Formula, Symmetry, Case, Functional, Remark, Result, experiment
MgSe2Zn, "P3m1, No. 156", "(11-20) surface, slab thickness = 6.2 Å", GGA-PBE, -, average nearest-neighbour interatomic distance 2.470 Å; film thickness t from the outermost nuclear positions 4.546 Å; minimum interatomic distance 2.402 Å, -
NbSiAs, P4/nmm, -, LAK, -, density of states within about 0.4 eV of the Fermi energy 0.204 states/eV per atom, -
AlGaIn2O6, "R3, No. 146", -, LDA, -, m_h* (harmonic average over directions) 1.661 m0, -
GaSe, -, "point defect Te_{Se} in a sheet, substituted fraction x = 1/18", GGA-PBEsol, doubtful, electron affinity χ 3.83 eV, -
NbO10Ta3, "Pm, No. 6", -, GGA-PBE, -, ρ 5.306 g/cm3; average nearest-neighbour interatomic distance 1.869 Å; cell parameter a 5.736 Å; b lattice parameter 3.598 Å; unit-cell parameter c 12.06 Å; lattice angle β of the conventional cell 90.03 deg, -
Li2GeO3, Cmc21, "(100) surface, 14.4 Å film", HSE06@PBE, -, calculated VBM–CBM gap 5.56 eV, bulk Li2GeO3 (Cmc21): optical gap 6.0 eV
BeF2, "P6_222, No. 180", "point defect Ga_{Be}, substituted fraction x = 1/9", GGA-PBE, -, total spin magnetic moment of the cell 1 μB; maximum spin magnetic moment on a single atom 0.329 μB, -
C10Si8SnTa, "Pm, No. 6", -, GFN1-xTB (tight binding), -, density of states within about 0.4 eV of the Fermi energy 0.127 states/eV per atom; mixing energy relative to SnSi4C5 and TaSi4C5 in the R3m structure 32.49 meV/atom, -
GeSiO4, C2, "(001) surface, 12.7 Å film", GGA-PBE, -, calculated lowest direct band-gap energy E_dir 2.863 eV, -
RuCoNi, P21/m, "(001) surface, 12.3 Å film", r2SCAN+rVV10, doubtful: it includes the strain energy of another functional's geometry, surface formation energy 2.77 J/m2, -
marcasite-type RuSb2, "Pnnm, No. 58", "(010) surface, slab thickness = 16.7 Å", PET-MAD-S 1.6 (machine-learned potential), -, surface formation energy 1.26 J/m2, -
L1₁-ordered CuPt, -, "point defect N_{i}×, calculated in a cell of 32 atoms", GGA-PBEsol, -, density of states within about 0.4 eV of the Fermi energy 0.517 states/eV per atom, -